crystal	symmetry	case	method	average volume per atom [Å³ per atom]	observed
ZnCs4Sb2	R-3m	-	SCAN	53	-
LT-PtTiGe	-	-	PBEsol	17	-
Cu4CaP2	R-3m	(0001) biaxial strain, ε = +1%	r2SCAN+D3(BJ)-ATM	15	-
HgTe (mercuric telluride)	P3221	(11-20) biaxial strain, ε = -2%	PBEsol	29	unstrained HgTe (F-43m): volume 33.70 Å³/atom (diffraction)
α-magnesium sesquicarbide	-	-	vdW-DF3-opt1	12	-
CuAgLaY	F-43m	-	r2SCAN+SOC	24	-
Ga4As3N	P-43m	-	r2SCAN	19	-
elpasolite CLYB	-	-	HSE06	35	-